First-principles data

HSEsol run on Mg₃CdTe₈ (space group #148) finished: volume = 29 Å³ per atom
HSE06 run on Ga₆Ge₄O₁₅ (space group #143) finished: calculated least direct gap = 4.03 eV
r²SCAN run on HfZrCu (space group #107), wavelength: 633, thickness: 10 finished: yellowness b* = -7, chroma C* = 8, share of sunlight that a flat surface absorbs = 41 %, transmittance of daylight through a film 10 nm thick = 21 %, width of the hyperbolic range of photon energy = 0.00 eV, contrast of the reflectance between polarisations at 633 nm = 11 points
r²SCAN run on CsInTe₂ (space group #119) finished: volume = 41 Å³ per atom; vs measured: CsInTe2 (C2/c): volume = 42.56 Å³/atom (293 K, diffraction)